Compound	Space group	Case	expt.	Method	Theoretical bandgap energy [eV]
Ga$_2$AlN$_3$	Cmc2$_1$	-2.4% (001) biaxial strain	Ga2AlN3 (alloy, P63mc): band gap = 4.09 eV (film, photoluminescence peak)	HSE06@PBE	4.10